formula & symmetry & case & method & remark & result & measured \\
\hline
Sr2CuO3 & Immm & - & DFT (PBE) & - & a-axis length 3.546 Å; unit-cell parameter b 3.974 Å; length of lattice vector c 12.66 Å; ρ$_{calc}$ 5.339 g/cc; mean nearest-neighbour (NN) spacing 2.149 Å; min. internuclear distance 1.959 Å & a = 3.503, b = 3.916, c = 12.716 Å (diffraction, on the paper's own axes) \\
CdMn$_{3}$Te$_{4}$(10-10) slab & P-3m1 & film 7.3 angstroms in thickness & DFT (PBE) & not the ground state & density of states within about 0.2 eV of the Fermi energy 0.588 states/eV per atom; spin polarisation of the electronic states near the Fermi level 25.37 %; largest local magnetic moment (spin contribution) 3.946 μ_B & - \\
InGa$_{3}$TeSe$_{3}$ & P3m1 & Sn$_\text{Ga}$ (next to 1 Ga and 3 Se), 1 in every 12 substituted & PBE+D3(BJ) & - & a-axis length 3.952 Å; length of lattice vector c 16.17 Å; avg. dopant–NN distance (4 neighbors) 2.668 Å; lattice volume change on a per-atom basis 1.352 % & - \\
ordered SnS$_{1.5}$Te$_{0.5}$ & P3m1 & As$_\text{S}$ (site 2 of 3), 1 in every 12 substituted & PBEsol+D3 & - & density of states within about 0.4 eV of the Fermi energy 0.302 states/eV per atom & - \\
GeSb$_{2}$Se$_{2}$Te$_{2}$ & R-3m & Br$_\text{Se}$, 1 in every 8 substituted & PET-OMat-S (machine-learned potential) & - & energy of substitution -0.67 eV & - \\
Mn$_{2}$AlSb & - & (100) thin film, thickness ≈ 10 Å, indices referred to the ordered cell, As substituted for the outermost Sb & DFT (PBE) & - & mean nearest-neighbour (NN) spacing 2.540 Å; geometric thickness (center to center of the outermost atoms) 8.126 Å; nearest-neighbor distance between a substituted site and the rest of the film 2.539 Å & - \\
MoSeTe & P-3m1 & ultrathin sheet, number of layers: 4 & HSE06@PBE & - & VBM depth below vacuum 4.27 eV & - \\
ordered LiCl$_{0.5}$I$_{0.5}$(11-20) slab & R-3m & film 10.0 angstroms in thickness & HSE06 hybrid DFT & - & theoretical E$_{gap}$ 4.55 eV & - \\
Nb$_{2}$MoN$_{3}$(100) slab & Cmcm & film 4.4 angstroms in thickness & DFT-LDA & - & vacuum work function 4.23 eV & - \\
HfTaSe$_{4}$ & C2/m & ultrathin sheet, 1 monolayer & optB88-vdW & doubtful: it includes the strain energy of another functional's geometry & formation energy per atom -0.97 eV/atom & - \\
K2AgAs & Cmcm & - & rSCAN & doubtful: it includes the strain energy of another functional's geometry & formation energy per atom -0.47 eV/atom & - \\
Al5GaN6 & - & (10-10) film, about 9 Å thick ({11-20} on the underlying hexagonal axes), with In for the outermost Al & DFT (PBEsol) & - & VBM depth below vacuum 5.20 eV & - \\
GaAl$_{4}$As$_{2}$P$_{3}$ & P1 & - & DFT (PBEsol) & - & volume per atom 21.3 Å^3/atom & - \\
Cd$_{2}$ZnS$_{2}$Se(11-20) slab & P3m1 & film 6.2 angstroms in thickness & MACE-MPA-0 (machine-learned potential) & - & surface formation energy 0.29 J/m^2 & - \\
PbGe & F-43m & V$_\text{Ge}^{0}$, 32 atoms/cell & DFT (PBE) & - & density of states within about 0.4 eV of the Fermi energy 0.355 states/eV per atom & - \\
L12 PtAu$_{3}$ & - & Ni$_\text{Pt}$, 1 in every 8 substituted & DFT-LDA & doubtful & density of states within about 0.4 eV of the Fermi energy 0.478 states/eV per atom & - \\